Computed values

Compound  Symmetry  Theory  Volume [Å³/atom]  expt.
ZnMg5Hg2S4Se4  Imm2  MACE-MPA-0 (machine-learned potential)  25.8  -
W3NbSe3S5  Pm  r²SCAN+D3(BJ)  19.5  -
ZnPdMg4  C2/m  PET-OMat-S (machine-learned potential)  18.6  -
BiSbS3  Pnma  PBE+D3(BJ)  23.9  -
NiAg3  Pm-3m  PBEsol  15.0  -
Sn3ZrHf2N8  C2/m  PBE  13.7  -
ZrAl2O5  Cmcm  MACE-MPA-0 (machine-learned potential)  11.6  -
MoNbS4  C2/m  vdW-DF-C09  18.1  -
fcc calcium  Fm-3m  r²SCAN+D3(BJ)  42.2  volume = 43.63 Å³/atom (299 K, diffraction)
Sn2CuAg3  Immm  PBEsol  18.8  -
Ba2TiNbS6  P-3m1  r2SCAN  23.5  -
NbTaLi2O6  R-3  MACE-MPA-0+D3(BJ) (machine-learned potential)  10.8  -